DFT results

compound  space group  system  functional  remark  result  lab value
strontium carbonate  Ama2  (110) surface, thickness t = 5.4 Å  TM  doubtful: it includes the strain energy of another functional's geometry  surface energy per unit area 0.5 J/m²  -
Ca2RhNiGe2  P-4m2  neutral nickel monovacancy (V_Ni), 24 atoms per supercell  HSE06  -  density of electronic states g(E) within roughly 0.4 eV on either side of the Fermi level 0.534 states/eV per atom  -
MgZn2S2Se  Imm2  (100) surface, thickness t = 7.8 Å  HSE06  -  ⟨dNN⟩ 2.339 angstrom; slab thickness d between the centres of the outermost atoms 6.383 angstrom; shortest interatomic contact 2.291 angstrom  -
ZnO2  Pa-3  Fe substituting for Zn, 12.5% Fe  HSE06  doubtful: the run may have ended in a false, metastable or unconverged electronic or spin state  calculated widest band gap in the vicinity of the Fermi level 2.918 eV; calculated energy gap between occupied and unoccupied states 2.918 eV; net spin magnetic moment per cell 2 μB; max. atomic spin moment ms 1.911 μB  ZnO2 (Pa-3): band gap 4.5 eV (nanostructure, optical measurement)
Nb3SnC  Cmcm  -  r²SCAN  -  E_f -0.4 eV atom⁻¹  -
SrLaO4  Cm  (010) surface, thickness t = 8.1 Å  r²SCAN+D3(BJ)-ATM  -  calculated energy gap 0.0 eV  -
LaY4Se5  R-3m  neutral interstitial nitrogen atom (N_i), 30-atom supercell, referenced to the pure elements  PBEsol  -  E_f -1.0 eV  -
V2Ir3Zn  P4/mmm  -  r²SCAN  -  density of electronic states g(E) within roughly 0.2 eV on either side of the Fermi level 0.850 states/eV per atom  -
Ti3Nb2Ru5  P4/mmm  (101) surface, 9.0 Å film  HSE06  -  electron work function 3.8 eV  -
ZrNbAlC  P63mc  tantalum atom occupying a niobium lattice site (Ta_Nb), sublattice concentration 1/8  r²SCAN+SOC  doubtful: it includes the strain energy of another functional's geometry  substitutional energy 0.0 eV  -
Au5In  P4/mmm  gallium atom occupying an indium lattice site (Ga_In), sublattice concentration 1/4  r²SCAN  -  density of electronic states g(E) within roughly 0.4 eV on either side of the Fermi level 0.311 states/eV per atom  -
ordered W0.75Mo0.25Si2  P4/mmm  neutral molybdenum on the tungsten site (Mo_W) (site 2 of 2), 48 atoms per supercell  rev-vdW-DF2  -  density of electronic states g(E) within roughly 0.4 eV on either side of the Fermi level 0.131 states/eV per atom  -
Ti2Co3Al3  P4mm  -  LDA  -  density of electronic states g(E) within roughly 0.4 eV on either side of the Fermi level 0.653 states/eV per atom  -
YPdAs  Pnma  -  PET-OMAD-S (machine-learned potential)  -  lowest q = 0 optical phonon frequency ν_opt (minus sign if imaginary) 75.27 cm-1  -
Sc4Cu5Ag  Amm2  -  HSE06  -  density of electronic states g(E) within roughly 0.4 eV on either side of the Fermi level 0.483 states/eV per atom; formation energy referenced to the I4/mmm phases of Sc2Ag3 and Sc2Cu3 16.01 meV per atom  -
Y2IrNi  Fm-3m  -  BLYP  -  density of electronic states g(E) within roughly 0.2 eV on either side of the Fermi level 0.565 states/eV per atom; average band velocity magnitude at EF 5.799 10⁵ m/s  -
In5Ga2P5As2  Imm2  Te substituting for As (next to 4 In), 1 in 4  HSE06  -  calculated energy gap between occupied and unoccupied states 0.000 eV  -
Ba2MgMoO6  Fm-3m  Cl substituting for O, 1 in 24  HSE06  doubtful: the cells may be in different spin or electronic states, so their differences needn't come from the stated change  calculated widest band gap in the vicinity of the Fermi level 3.159 eV; net spin magnetic moment per cell 0.000 μB; max. atomic spin moment ms 0.256 μB  undoped Ba2MgMoO6 (Fm-3m): band gap 2.7 eV (powder, diffuse reflectance)
MnGeCl4  C2/m  neutral interstitial copper atom (Cu_i), 36 atoms per supercell  DD-r²SCANH  -  calculated widest band gap in the vicinity of the Fermi level 3.264 eV; calculated energy gap between occupied and unoccupied states 0.820 eV; net spin magnetic moment per cell 29 μB; max. atomic spin moment ms 4.622 μB  -
Pb4Cd3SeTe6  P-1  gallium atom occupying a cadmium lattice site (Ga_Cd) (site 2 of 2), sublattice concentration 1/6  HSE06  -  calculated widest band gap in the vicinity of the Fermi level 0.283 eV; calculated energy gap between occupied and unoccupied states 0.000 eV  -
H4MnAs3NS6  R3  carbon atom occupying a nitrogen lattice site (C_N), sublattice concentration 1/4  optPBE-vdW  doubtful: it includes the strain energy of another functional's geometry  substitutional energy 1.3 eV  -
YbTl3  -  (111) film, about 8 Å thick, with Pt for the outermost Tl  r²SCAN  doubtful  density of electronic states g(E) within roughly 0.2 eV on either side of the Fermi level 0.417 states/eV per atom  -
GaAl3PSb3  R3m  -  PET-OMat-S (machine-learned potential)  -  C44 25.81 GPa; Poisson's ratio (Hill) 0.267; empirically estimated Vickers hardness 4.341 GPa; polycrystalline longitudinal sound velocity 4.713 km/s; isotropic aggregate VS 2.659 km/s; Debye characteristic temperature from elastic data 290.3 K  -
Sn2Te3  R-3m  bromine atom occupying a tellurium lattice site (Br_Te) (3-fold site), sublattice concentration 1/21  PET-OMAD-S (machine-learned potential)  doubtful: it includes the strain energy of another functional's geometry  substitutional energy -0.8 eV  -
YMnNiGe2  I-4m2  (100) surface, thickness t = 6.0 Å  r²SCAN  -  density of electronic states g(E) within roughly 0.2 eV on either side of the Fermi level 0.545 states/eV per atom; max. atomic spin moment ms 4.032 μB  -
Sr2Pd4AuGa3  P-4m2  neutral palladium monovacancy (V_Pd) (site 1 of 3), 30 atoms per supercell  r²SCAN  -  density of electronic states g(E) within roughly 0.4 eV on either side of the Fermi level 0.430 states/eV per atom  -
Rh2NiAl3  P4/mmm  -  HSE12s  -  volume per atom 13 Å³ per atom  -
Rb2VF2Br4  I4/mmm  (100) surface, thickness t = 11.2 Å  r²SCAN  -  VBM depth below vacuum 6.4 eV  -
RuCu  P-6m2  (11-20) surface, thickness t = 5.2 Å  r²SCAN  -  density of electronic states g(E) within roughly 0.2 eV on either side of the Fermi level 1.177 states/eV per atom  -
TiNb3Ir4Co4  Imm2  -  PBEsol  -  volume per atom 13 Å³ per atom  -
Mo3ReS4Se4  No. 44  neutral Re antisite on the Se site (next to 3 Mo), supercell size: 24 atoms  r²SCAN+rVV10  -  mean outward relaxation of the nearest neighbours around the defect -0.140 angstrom; maximum host-atom displacement 0.322 angstrom  -
Ba2SrPd  Immm  -  r²SCAN+SOC  doubtful  average band velocity magnitude at EF 2.891 10⁵ m/s  -